Calculations on AgCuGa2O4 in P-6m2 (at 4.5 GPa) with HSE06 hybrid DFT yield an a-axis length of 2.956 Å, a lattice parameter c of 11.84 Å, a ρ of 6.946 g cm⁻³, an average nearest-neighbour interatomic distance of 1.939 Å, a minimum first-shell distance around O of 1.841 Å and a longest O–neighbour distance in the first coordination sphere of 2.078 Å.

Calculations on Ca2ZnO3 in Cmc21 with DFT (PBEsol) yield an a-axis length of 11.20 Å, a b lattice parameter of 6.456 Å, a lattice parameter c of 4.803 Å, a ρ of 3.702 g cm⁻³ and an average nearest-neighbour interatomic distance of 2.051 Å.

With r2SCAN meta-GGA, we obtain for GaAl3N3P in Amm2 (at 15 GPa) an a-axis length of 3.214 Å, a b lattice parameter of 6.540 Å, a lattice parameter c of 8.936 Å, a ρ of 3.955 g cm⁻³, an average nearest-neighbour interatomic distance of 1.932 Å and a minimum first-shell distance around N of 1.886 Å.

Calculations on TiCuB in Cmcm (-2.25% biaxial strain in the (001) plane) with r2SCAN meta-GGA yield an a-axis length of 3.179 Å, a b lattice parameter of 12.94 Å, a lattice parameter c of 3.048 Å, a ρ of 6.474 g cm⁻³, an average nearest-neighbour interatomic distance of 2.090 Å and a minimum first-shell distance around B of 1.766 Å.

Calculations on orthorhombic CN in Pnnm, No. 58 (-0.5% [010] uniaxial strain) with HSE06 hybrid DFT yield an a-axis length of 3.918 Å, a b lattice parameter of 5.236 Å, a lattice parameter c of 2.357 Å, a ρ of 3.574 g cm⁻³, an average nearest-neighbour interatomic distance of 1.422 Å and a minimum first-shell distance around C of 1.422 Å. Experiment gives CN (Pnnm) a = 3.935 Å (single crystal, synchrotron single-crystal XRD, on the paper's own axes).

Calculations on orthorhombic In4PAsSb2 in Pmm2, No. 25 (+1% isotropic strain within the (001) plane) with r2SCAN meta-GGA yield an a-axis length of 4.492 Å, a b lattice parameter of 4.492 Å, a lattice parameter c of 12.38 Å, a ρ of 5.375 g cm⁻³, an average nearest-neighbour interatomic distance of 2.707 Å and a minimum first-shell distance around As of 2.676 Å.

With r2SCAN meta-GGA, we obtain for zinc-blende gallium(III) antimonide (-1.2% isotropic strain within the (111) plane) an a-axis length of 6.096 Å, a ρ of 5.616 g cm⁻³, an average nearest-neighbour interatomic distance of 2.635 Å, a minimum first-shell distance around Ga of 2.635 Å, a longest Ga–neighbour distance in the first coordination sphere of 2.653 Å and a strain perpendicular to the (111) plane of 0.557 %. Experiment gives unstrained GaSb (F-43m) a density of 5.6 g/cm³. Experiment gives unstrained GaSb (zincblende, F-43m) a = 6.095 Å.

Calculations on Ta2MoN3 in R32 (+1% uniaxial strain along [0001]) with r2SCAN meta-GGA yield an a-axis length of 5.046 Å, a lattice parameter c of 8.652 Å, a ρ of 13.05 g cm⁻³, an average nearest-neighbour interatomic distance of 2.207 Å, a minimum first-shell distance around N of 2.204 Å and a longest N–neighbour distance in the first coordination sphere of 2.224 Å.

Calculations on rhombohedral Al4PAs2Sb in R3m, No. 160 with r2SCAN meta-GGA yield an a-axis length of 4.063 Å, a lattice parameter c of 39.94 Å, a ρ of 3.580 g cm⁻³, an average nearest-neighbour interatomic distance of 2.450 Å, a minimum first-shell distance around As of 2.455 Å and a longest As–neighbour distance in the first coordination sphere of 2.479 Å.

Calculations on orthorhombic InGaAl2P4 in Pmm2, No. 25 with r2SCAN meta-GGA yield an a-axis length of 3.939 Å, a b lattice parameter of 7.903 Å, a lattice parameter c of 5.563 Å, a ρ of 3.475 g cm⁻³ and an average nearest-neighbour interatomic distance of 2.388 Å.

With r2SCAN meta-GGA, we obtain for rock-salt magnesia an a-axis length of 4.204 Å, a ρ of 3.602 g cm⁻³, an average nearest-neighbour interatomic distance of 2.102 Å, a minimum first-shell distance around Mg of 2.102 Å and a longest Mg–neighbour distance in the first coordination sphere of 2.102 Å. In experiments on MgO (Fm-3m), a = 4.2 Å (fcc) and the density is 3.6 g/cm³ (periclase, 298 K).

With DFT (PBEsol), we obtain for trigonal Fe2CoIr6 in P-31m, No. 162 (+1.5% isotropic strain within the (0001) plane) an a-axis length of 4.694 Å, a lattice parameter c of 6.335 Å, a ρ of 18.19 g cm⁻³, an average nearest-neighbour interatomic distance of 2.568 Å, a minimum first-shell distance around Ir of 2.568 Å and a longest Ir–neighbour distance in the first coordination sphere of 2.750 Å.

With r2SCAN meta-GGA, we obtain for HfTi5C3N3 in P4mm an a-axis length of 3.080 Å, a lattice parameter c of 12.96 Å, a ρ of 6.699 g cm⁻³ and an average nearest-neighbour interatomic distance of 2.119 Å.

Calculations on hexagonal W2AlC in P63/mmc, No. 194 with r2SCAN meta-GGA yield an a-axis length of 2.982 Å, a lattice parameter c of 13.68 Å, a ρ of 12.83 g cm⁻³, an average nearest-neighbour interatomic distance of 2.286 Å, a minimum first-shell distance around Al of 2.775 Å and a longest Al–neighbour distance in the first coordination sphere of 2.982 Å.

Calculations on orthorhombic BaCaZnSe3 in Cmcm, No. 63 with r2SCAN meta-GGA yield an a-axis length of 4.244 Å, a b lattice parameter of 14.15 Å, a lattice parameter c of 11.04 Å, a ρ of 4.808 g cm⁻³, an average nearest-neighbour interatomic distance of 2.684 Å and an average nearest-neighbor distance around Ca (CN = 6) of 2.950 Å.

With DFT (PBEsol), we obtain for orthorhombic SrPdMnSi2 in F222, No. 22 an a-axis length of 5.869 Å, a b lattice parameter of 5.883 Å, a lattice parameter c of 10.22 Å, a ρ of 5.746 g cm⁻³, an average nearest-neighbour interatomic distance of 2.586 Å and an average nearest-neighbor distance around Si (CN = 5) of 2.461 Å.

With r2SCAN meta-GGA, we obtain for tetragonal zirconium oxide in P42/nmc, No. 137 an a-axis length of 3.603 Å, a lattice parameter c of 5.226 Å, a ρ of 6.032 g cm⁻³, an average nearest-neighbour interatomic distance of 2.077 Å, a minimum first-shell distance around O of 2.077 Å and a longest O–neighbour distance in the first coordination sphere of 2.077 Å. When ZrO2 (P42/nmc) is measured, a = 3.599, c = 5.159 Å (powder X-ray diffraction) and the density is 6.1 g/cm³ (tetragonal).

Calculations on tetragonal PtCuAl2 in I4/mmm, No. 139 with DFT (PBEsol) yield an a-axis length of 4.217 Å, a lattice parameter c of 6.123 Å, a ρ of 9.532 g cm⁻³ and an average nearest-neighbour interatomic distance of 2.606 Å.

Calculations on monoclinic OsAlO4 in P21/c, No. 14 with DFT (PBEsol) yield an a-axis length of 5.336 Å, a b lattice parameter of 4.460 Å, a lattice parameter c of 5.369 Å, a ρ of 7.939 g cm⁻³, an average nearest-neighbour interatomic distance of 1.907 Å and a conventional unit cell angle β of 113.0 °.

With r2SCAN meta-GGA, we obtain for orthorhombic HfTaNbC3 in Imm2, No. 44 (-1.5% [100] uniaxial strain) an a-axis length of 3.149 Å, a b lattice parameter of 4.533 Å, a lattice parameter c of 9.636 Å, a ρ of 11.79 g cm⁻³, an average nearest-neighbour interatomic distance of 2.238 Å and a minimum first-shell distance around Ta of 2.222 Å.

Calculations on triclinic BaAl2SiSe6 in P1, No. 1 (+1.2% isotropic strain within the (010) plane) with HSE06 hybrid DFT yield an a-axis length of 6.548 Å, a b lattice parameter of 6.537 Å, a lattice parameter c of 6.818 Å, a ρ of 4.196 g cm⁻³, an average nearest-neighbour interatomic distance of 2.434 Å and a minimum first-shell distance around Ba of 3.481 Å.

Calculations on rhombohedral In4NP2As in R3m, No. 160 (at 2 GPa) with r2SCAN meta-GGA yield an a-axis length of 4.015 Å, a lattice parameter c of 39.72 Å, a ρ of 5.482 g cm⁻³, an average nearest-neighbour interatomic distance of 2.407 Å, a minimum first-shell distance around In of 2.161 Å and a longest In–neighbour distance in the first coordination sphere of 2.614 Å.

With HSE06 hybrid DFT, we obtain for monoclinic Ag2HgSiSTe3 in Cm, No. 8 an a-axis length of 9.156 Å, a b lattice parameter of 8.671 Å, a lattice parameter c of 7.447 Å, a ρ of 5.974 g cm⁻³, an average nearest-neighbour interatomic distance of 2.459 Å and a conventional unit cell angle β of 126.1 °.

With r2SCAN meta-GGA, we obtain for tetragonal TiIr4 in I4/m, No. 87 an a-axis length of 6.081 Å, a lattice parameter c of 3.883 Å, a ρ of 18.89 g cm⁻³, an average nearest-neighbour interatomic distance of 2.686 Å and an average nearest-neighbor distance around Ti (CN = 12) of 2.734 Å.

With r2SCAN meta-GGA, we obtain for monoclinic Y3LuCo4 in Cm, No. 8 (at 7.5 GPa) an a-axis length of 7.850 Å, a b lattice parameter of 7.468 Å, a lattice parameter c of 5.313 Å, a ρ of 7.772 g cm⁻³, an average nearest-neighbour interatomic distance of 2.502 Å and a minimum first-shell distance around Co of 2.197 Å.

Calculations on CuAu-I GaAlAs2 (at 2 GPa) with r2SCAN meta-GGA yield an a-axis length of 3.980 Å, a lattice parameter c of 5.617 Å, a ρ of 4.601 g cm⁻³, an average nearest-neighbour interatomic distance of 2.434 Å, a minimum first-shell distance around Al of 2.433 Å and a longest Al–neighbour distance in the first coordination sphere of 2.433 Å.

With r2SCAN meta-GGA, we obtain for hexagonal InSnSb in P63mc, No. 186 an a-axis length of 4.311 Å, a lattice parameter c of 11.18 Å, a ρ of 6.560 g cm⁻³, an average nearest-neighbour interatomic distance of 3.044 Å, a minimum first-shell distance around In of 3.129 Å and a longest In–neighbour distance in the first coordination sphere of 3.202 Å.

With r2SCAN meta-GGA, we obtain for SrPtZn in P4/nmm an a-axis length of 4.363 Å, a lattice parameter c of 7.196 Å, a ρ of 8.438 g cm⁻³ and an average nearest-neighbour interatomic distance of 2.815 Å.

With DFT (PBEsol), we obtain for monoclinic SrTeF6 in C2/m, No. 12 an a-axis length of 10.95 Å, a b lattice parameter of 6.337 Å, a lattice parameter c of 6.320 Å, a ρ of 3.055 g cm⁻³, an average nearest-neighbour interatomic distance of 2.119 Å and a conventional unit cell angle β of 125.3 °.

Calculations on tetragonal RbKMgCl4 in I4mm, No. 107 with r2SCAN meta-GGA yield an a-axis length of 4.966 Å, a lattice parameter c of 15.94 Å, a ρ of 2.457 g cm⁻³ and an average nearest-neighbour interatomic distance of 2.694 Å.

Calculations on W2InGaO8 in Imm2 (at 3 GPa) with r2SCAN meta-GGA yield an a-axis length of 6.558 Å, a b lattice parameter of 6.563 Å, a lattice parameter c of 6.231 Å, a ρ of 8.424 g cm⁻³, an average nearest-neighbour interatomic distance of 1.954 Å and a minimum first-shell distance around O of 1.906 Å.

Calculations on monoclinic sodium tetrafluoroaurate(III) in C2/m, No. 12 with r2SCAN meta-GGA (remark: doubtful: two programs disagree under PBEsol) yield an a-axis length of 7.296 Å.